formula  symmetry  system  theory  result  observed
M'-YTaO4  P2/c  -  SCAN  lattice constant a 5.100 Å; lattice constant b 5.447 Å; lattice constant c 5.300 Å; cell angle β 96.29 degrees  a = 5.11, c = 5.292 Å (XRD, on the paper's own axes)
L12 Pd3Fe  -  -  PET-OMATPES (a learned potential that was trained on r²SCAN), at its own relaxed structure and not DFT's  volume 14.4 Å³ per atom  -
skutterudite Ru4CeSb12  -  -  r²SCAN+D3  lattice constant a 9.277 Å  a = 9.266 Å (X-ray diffraction)
orthorhombic ZnAs  -  -  vdW-DF2  calculated least direct gap 0.51 eV  -
FeLa4Sb2S10  Pbcm  -  B3LYP  volume 24.1 Å³ per atom  volume 22.43 Å³/atom (293 K, diffraction)
YB6  Pm-3m  -  revPBE  longitudinal speed of sound 8.56 km/s; transverse speed of sound 4.53 km/s; Debye temperature 630 K  Debye temperature 922 K
Fe2P  P-62m  -  AM05  lattice constant a 5.641 Å; lattice constant c 3.421 Å  a = 5.864, c = 3.456 Å (Fe2P type)
LBO (LiB3O5)  Pna2_1  r2SCAN-optimized structure  r²SCANh  calculated band gap 8.08 eV  band gap 7.78 eV (298 K, direct)
K2MgC2O6  R-3m  -  rev-vdW-DF2  bulk modulus 62 GPa  bulk modulus 57 GPa (single crystal, synchrotron single-crystal XRD in a diamond-anvil cell)
gamma-CuBr  -  -  BEEF-vdW  formation energy -0.27 eV per atom  formation enthalpy -104.6 kJ/mol (298 K)
hcp Cd  P6_3/mmc  -  r2SCAN meta-GGA  bulk modulus 50 GPa  bulk modulus 46.7 GPa (300 K)
Ga2Ru  Fddd  -  HSE06 hybrid DFT  formation energy -0.54 eV per atom  formation enthalpy -123 kJ/mol (powder, high-temperature direct synthesis calorimetry)